Simulation summary

## LiGaVO4 (C2/c)
r²SCAN+U results
largest atomic moment: 0.80 μB
magnetisation: 0.00 T
lead of parallel spins over the best other order: -7 meV per magnetic atom

## Ca<sub>2</sub>MnMoO<sub>6</sub> (R-3)
r²SCAN+U results
largest atomic moment: 4.00 μB
magnetisation: 0.30 T
lead of parallel spins over the best other order: -30 meV per magnetic atom

## KFeSe2 (C2/c)
r²SCAN+rVV10 results
largest atomic moment: 3.31 μB
magnetisation: 0.00 T
lead of parallel spins over the best other order: -489 meV per magnetic atom
measured: ordered moment 3 μB (powder, for Fe, neutron diffraction)

## BiMn2O5 (Pbam)
r²SCAN+U results
largest atomic moment: 3.32 μB
magnetisation: 0.87 T

## AlCrF<sub>7</sub>Tl (Pc)
r²SCAN+rVV10 results
largest atomic moment: 2.34 μB
magnetisation: 0.00 T
lead of parallel spins over the best other order: -4 meV per magnetic atom

## Cl<sub>6</sub>Mo<sub>2</sub>Te<sub>6</sub>W<sub>3</sub> (P31m)
r²SCAN+rVV10 results
largest atomic moment: 1.97 μB
magnetisation: 0.00 T
lead of parallel spins over the best other order: -92 meV per magnetic atom

## KMn3O6 (Cmcm)
PBE results
largest atomic moment: 2.24 μB
magnetisation: 0.68 T
size of the spin polarisation at Fermi level: 100 %
lead of parallel spins over the best other order: 0.0 meV per magnetic atom

## MoTi<sub>5</sub>Zr<sub>3</sub> (P-62m)
r²SCAN results
largest atomic moment: 0.90 μB
magnetisation: 0.01 T
size of the spin polarisation at Fermi level: 4 %

## BaLiRh (R-3m)
r²SCAN results
remark: the magnetic order is undecided
largest atomic moment: 0.51 μB
magnetisation: 0.00 T
size of the spin polarisation at Fermi level: 0.0 %
lead of parallel spins over the best other order: -2 meV per magnetic atom

## Li<sub>3</sub>O<sub>13</sub>V<sub>6</sub> (Cm)
r²SCAN+U results
remark: the magnetic order is undecided
largest atomic moment: 1.21 μB
magnetisation: 0.35 T
lead of parallel spins over the best other order: 1 meV per magnetic atom

## Br<sub>4</sub>Fe<sub>2</sub>O (P1)
PBE results
largest atomic moment: 3.51 μB
magnetisation: 0.00 T

## Mn2Rh4AlSi (I41/amd)
r²SCAN results
largest atomic moment: 3.80 μB
magnetisation: 1.00 T
size of the spin polarisation at Fermi level: 52 %
lead of parallel spins over the best other order: 103 meV per magnetic atom

## FeGaNi<sub>6</sub> (Fm-3m)
PBE results
largest atomic moment: 2.91 μB
magnetisation: 0.72 T
size of the spin polarisation at Fermi level: 52 %
lead of parallel spins over the best other order: 145 meV per magnetic atom

## Fe9NbO16 (P3m1)
r²SCANh results
largest atomic moment: 3.91 μB
magnetisation: 0.62 T
lead of parallel spins over the best other order: -186 meV per magnetic atom

## paramelaconite (Cu<sub>4</sub>O<sub>3</sub>)
PBE results
largest atomic moment: 0.41 μB
magnetisation: 0.00 T
size of the spin polarisation at Fermi level: 0.0 %
lead of parallel spins over the best other order: -6 meV per magnetic atom
measured: ordered moment 0.46 μB (for Cu, on Cu²⁺, the only magnetic site, by neutron diffraction, on a natural single crystal)

## Cs<sub>2</sub>Mn<sub>2</sub>O<sub>9</sub>V<sub>2</sub> (R-3m)
r²SCAN+U results
largest atomic moment: 3.08 μB
magnetisation: 0.00 T
lead of parallel spins over the best other order: -88 meV per magnetic atom

## B<sub>2</sub>N<sub>2</sub>V (P6<sub>3</sub>/mmc)
r²SCAN results
largest atomic moment: 0.89 μB
magnetisation: 0.00 T
size of the spin polarisation at Fermi level: 0.0 %
lead of parallel spins over the best other order: -25.4 meV per magnetic atom

## Cr2Si2O7 (P-31m)
r²SCAN+U results
largest atomic moment: 2.39 μB
magnetisation: 0.00 T
lead of parallel spins over the best other order: -130 meV per magnetic atom

## Co<sub>2</sub>Ni<sub>3</sub>Zn<sub>5</sub> (P4/mmm)
r²SCAN results
remark: the magnetic order is undecided
largest atomic moment: 1.57 μB
lead of parallel spins over the best other order: -1 meV per magnetic atom

## CsCr5Te2S6 (C2/m)
PBE results
largest atomic moment: 2.52 μB
magnetisation: 0.00 T
lead of parallel spins over the best other order: -33 meV per magnetic atom

## Br<sub>3</sub>EuRb (Pnma)
r²SCAN results
largest atomic moment: 6.90 μB
magnetisation: 0.43 T
lead of parallel spins over the best other order: 1 meV per magnetic atom

## AsFeNiO<sub>5</sub> (C2/c)
r²SCAN+U results
largest atomic moment: 3.98 μB
magnetisation: 0.00 T
lead of parallel spins over the best other order: -57.6 meV per magnetic atom

## Au<sub>6</sub>Co<sub>8</sub>Sn<sub>13</sub>Th<sub>13</sub> (R3)
r²SCAN results
largest atomic moment: 1.91 μB
magnetisation: 0.00 T
lead of parallel spins over the best other order: -1 meV per magnetic atom

## paramontroseite O<sub>2</sub>V
r²SCAN+U results
largest atomic moment: 0.80 μB
magnetisation: 0.36 T
lead of parallel spins over the best other order: 8 meV per magnetic atom